Q: What does DFT (r2SCAN) give for TcRbO₃ (P-1)?
A: The maximum integrated spin magnetization within an atomic sphere is 0.35 μ_B.

Q: What does r²SCAN+rVV10 give for ScYSe₃ (C2/m)?
A: The C46 is 5.5 GPa.

Q: What does r²SCAN+rVV10 shifted to the HSE06 gap give for C₇H₇MnN₇O (Cc)?
A: The real part of the refractive index for E ∥ b at 589 nm is 1.88, the RI at 589 nm (12° from the c axis) is 1.89 and the refractive index at 589 nm in a direction 14° from the a axis is 2.05.

Task: estimate the DFT (r2SCAN) result for PbY3O6 (R-3).
Answer: mean Bader charge on lead atoms 1.69 e, mean Bader charge on yttrium atoms 2.22 e and mean Bader charge on oxygen atoms -1.39 e

Q: What does DFT (r2SCAN) give for Ga₂AuAgSr (Imm2)?
A: The ε″ (interband, 0.5 eV) is 21, the ε″ (interband, 0.75 eV) is 24, the ε″ (interband, 1 eV) is 31, the ε″ (interband, 1.25 eV) is 24, the ε″ (interband, 1.5 eV) is 26 and the ε″ (interband, 2 eV) is 24.

Task: estimate the hybrid DFT (HSE06) result for V₂AlLaO₈ (P-3m1).
Answer: calculated Eg^dir 4.85 eV and calculated electronic band gap Eg with SOC included 4.82 eV

Task: estimate the DFT (r2SCAN) result for Ni₄ErAs₂ (P4₂/mnm).
Answer: absolute value of eQV_zz/h at the arsenic nucleus 48.6 MHz and highest NQR transition frequency for As 26.2 MHz

Q: What does DFT (r2SCAN) give for RuNbB (P-62m)?
A: The 400–700 nm absorption cross section per volume of a sphere in water in the small-particle limit is 7.3 μm²/μm³ and the 700–1350 nm absorption cross section per volume of a sphere in water in the small-particle limit is 3.4 μm²/μm³.

Task: estimate the DFT (r2SCAN) result for GePO₄F (Pnma).
Answer: Pugh's ratio B/G 1.47, P-wave velocity VP 6.85 km/s, shear sound velocity 4.09 km/s, average acoustic velocity 4.53 km/s, θ_Debye 607 K and minimum phonon thermal conductivity 1.7 W/mK

Q: What does r²SCAN+rVV10 give for CuAg₂GeTe₄ (I-4)?
A: The Ge 4p PDOS per atom integrated over occupied states is 2.4, the Te 5s PDOS per atom integrated over occupied states is 1.8, the tellurium 5s band centre (filled states only, Fermi level at zero) is -11.31 eV, the Te 5p PDOS per atom integrated over occupied states is 4.5 and the tellurium 5p band centre (filled states only, Fermi level at zero) is -2.77 eV.

Task: estimate the DFT (r2SCAN) result for Sn₃Ir₂La₄Ge₂ (C2/m).
Answer: 400–700 nm absorption cross section per volume of a sphere in water in the small-particle limit 14 μm²/μm³ and 700–1350 nm absorption cross section per volume of a sphere in water in the small-particle limit 5.4 μm²/μm³

Q: What does r²SCAN shifted to the HSE06 gap give for Mg₂Rb₃H₇ (I4/mmm)?
A: The ordinary refractive index at 589 nm is 1.81 and the refractive index along the c axis at 589 nm is 1.80.

Q: What does r²SCAN+rVV10 give for K2TeCl6 (P21/c)?
A: The volume per atom is 28.4 Å3/atom.
Measurements on K2TeCl6 (Fm-3m) find a volume of 28.96 Å³/atom (diffraction).

Q: What does DFT (r2SCAN) give for Ga₄Sr₃Ge₄ (C2/m)?
A: The ε″ (interband, 0.5 eV) is 42, the ε″ (interband, 0.75 eV) is 24, the ε″ (interband, 1 eV) is 21, the ε″ (interband, 1.25 eV) is 15, the ε″ (interband, 1.5 eV) is 14 and the ε″ (interband, 2 eV) is 18.

Q: What does DFT (r2SCAN) give for Hf₄Mg₂CN (P-3m1)?
A: The nearest-neighbour bond length d(Hf–N) is 2.24 Å, the nearest-neighbour bond length d(Hf–C) is 2.25 Å and the nearest-neighbour bond length d(Mg–Hf) is 3.21 Å.

Q: What does r²SCAN+U give for graftonite Fe3(PO4)2 (P21/c)?
A: The valence-band separation Ev1 − Ev2 within the VBM spin channel is 0.00 eV and the splitting between the highest spin-up and highest spin-down valence states is 0.06 eV.